With HSE, we obtain for Br substituting for S in BeCd3S4 (space group I-42m) (5% Br) a theoretical widest band gap in the vicinity of the Fermi level of 2.541 eV and a theoretical occupied-unoccupied gap of 0.000 eV. With HSE, we obtain for Ce substituting for Sc in wolframite-type ScNbO4 (space group P2/c) (1 in 4) a theoretical widest band gap in the vicinity of the Fermi level of 3.306 eV, a theoretical occupied-unoccupied gap of 1.680 eV, a cell spin magnetic moment of 1 Bohr magnetons and a highest spin moment of any atom of 0.968 Bohr magnetons. Experimentally, undoped ScNbO4 (monoclinic wolframite-type, P2/c) has a band gap of 4.8 eV (powder, UV-vis diffuse reflectance). Calculations on Mo-site vanadium (next to 2 S, 3 Se and 1 Te) in Mo<sub>4</sub>S<sub>2</sub>Se<sub>5</sub>Te (space group Pm) (1 out of 16) with HSE06+D3(BJ) yield a theoretical widest band gap in the vicinity of the Fermi level of 0.837 eV and a theoretical occupied-unoccupied gap of 0.000 eV. With SCAN+rVV10, we obtain for AlB<sub>2</sub>P<sub>2</sub>As (space group Cmc2<sub>1</sub>) a theoretical widest band gap in the vicinity of the Fermi level of 0.545 eV and a theoretical occupied-unoccupied gap of 0.545 eV. Calculations on the Zn<sub>Zr</sub> defect in cubic BaZrO<sub>3</sub> (1 out of 8) with r²SCAN yield a theoretical widest band gap in the vicinity of the Fermi level of 3.329 eV and a theoretical occupied-unoccupied gap of 0.000 eV. Experimentally, undoped BaZrO3 (cubic perovskite, Pm-3m) has a band gap of 5.33 eV. With r2SCAN+rVV10, we obtain for Cd<sub>6</sub>S<sub>5</sub>Se (space group Pmmm) a theoretical widest band gap in the vicinity of the Fermi level of 0.425 eV and a theoretical occupied-unoccupied gap of 0.425 eV. With B1WC, we obtain for a neutral P interstitial in In8PAs3Sb4 (space group R3m) (48-atom cell) (remark: doubtful: the k-mesh, or the interpolation on it, may be too coarse) a theoretical widest band gap in the vicinity of the Fermi level of 0.360 eV and a theoretical occupied-unoccupied gap of 0.360 eV. Calculations on the Sb<sub>Te</sub> defect in Ag<sub>2</sub>ZnSiTe<sub>4</sub> (space group I-4) (1 out of 20) with AM05 yield a theoretical widest band gap in the vicinity of the Fermi level of 0.530 eV and a theoretical occupied-unoccupied gap of 0.000 eV.